- cubic barium zirconium titanium oxide (Ba2ZrTiO6) (Fm-3m), at 10 GPa: DFT-HSE06 calculated energy band gap 4.0 eV; vs measured: Ba2ZrTiO6 (alloy, Pm-3m) at ambient pressure: band gap 3.3 eV (diffuse reflectance)
- cubic SrF2 (Fm-3m): revPBE calculated energy band gap 7.1 eV
- trigonal Mg2ZnPAs (P3m1): PBE0@PBE calculated energy band gap 1.9 eV
- ideal beta-cristobalite GeO2: DFT-PBEsol calculated energy band gap 2.9 eV; vs measured: GeO2 (rutile, P42/mnm): band gap 4.68 eV